Computed values

Tl2Hg3Te4 in C2/c
functional: r2SCAN
average volume per atom: 34.0 Å3/atom
experimental value: volume = 31.42 Å³/atom (293 K, diffraction)